| Crystal | Symmetry | System | observed | Method | Remark | Result |
|---|---|---|---|---|---|---|
| monoclinic TiWAl6 | C2/m | neutral N interstitial, 24-atom cell | - | GGA-PBE | - | largest displacement magnitude among host-lattice atoms 0.092 angstrom |
| NbS2 | P63/mmc | sheet, 1 layer | - | GGA-PBE | - | average DOS within approximately ±0.2 eV of the Fermi level 0.839 states/eV per atom |
| Ni6MoSi6 | P6/mmm | (10-11) surface, 11.0 Å film | - | GGA-PBE | - | average DOS within approximately ±0.2 eV of the Fermi level 0.629 states/eV per atom |
| orthorhombic HfNb2CN2 | Immm | - | - | GGA-PBEsol | - | calculated bandgap energy 0.00 eV |
| hexagonal TaNb5N6 | P-6m2 | Ti at the Nb position (site 2 of 3), 20% Ti | - | r²SCAN | - | unit-cell parameter a 2.943 angstrom; cell parameter along the c axis 17.08 angstrom; ⟨d⟩ from the doped site to its 6 NNs 2.187 angstrom; per-atom volume change ΔV/V0 -1.628 % |
| Se | Pbam | - | Se (P21/c): volume 30.28 Å³/atom (diffraction) | rev-vdW-DF2 | - | atomic volume 24.0 Å³ per atom |
| Sc9B3InSn2 | P-3m1 | - | - | PW91 | - | calculated bandgap energy 0.00 eV |
| Zn4S3Se | P3m1 | (11-20) surface, 9.6 Å film | - | PET-OMat-S (machine-learned potential) | - | surface energy γ 0.34 J/m^2 |
| Bi4Se3SI4 | Pm | - | - | PET-MAD-S 1.6 (machine-learned potential) | - | θD from the mean sound velocity 100.4 K |
| rhombohedral LaAl2GaO6 | R3 | - | - | r²SCAN | - | enthalpy of formation -2.99 eV atom⁻¹ |
| orthorhombic InGa2AlSb4 | Pmm2 | neutral missing Sb atom (next to 2 Ga and 2 In), under -1.6% of biaxial strain in the (001) plane ({001} on the underlying tetragonal axes), 32-atom cell, from the pure elements | - | PBE+rVV10L | doubtful: it includes the strain energy of another functional's geometry | defect formation energy 1.82 eV |
| rock-salt scandium monoselenide | - | - | - | MS2 | - | average DOS within approximately ±0.2 eV of the Fermi level 0.589 states/eV per atom; mean magnitude of the group velocity on the Fermi surface 6.808 10⁵ m/s |